Computed values

Task: estimate the HSE result for Ruddlesden-Popper Al₂La₂O₇Sr.
Answer: enthalpy of formation -3.33 eV/atom

Task: estimate the HSE result for Ti4O7 (P-1).
Answer: largest site-resolved magnetic moment 0.66 μB, magnetisation μ0M 0.00 T and energetic preference for ferromagnetism over the lowest-lying alternative ordering -13 meV per magnetic atom

Task: estimate the HSE result for ferberite (FeWO4) (P2/c).
Answer: largest site-resolved magnetic moment 3.47 μB, magnetisation μ0M 0.00 T and energetic preference for ferromagnetism over the lowest-lying alternative ordering -5 meV per magnetic atom
In experiments on it, the ordered moment is 4.75 μB (for Fe, 30 K, neutron powder diffraction).

Q: What does DFT (HSE06) give for monoclinic Mn₅O₈ (C2/m, no. 12)?
A: The energy gap Eg of the HSE06 starting point for one-shot GW is 2.47 eV.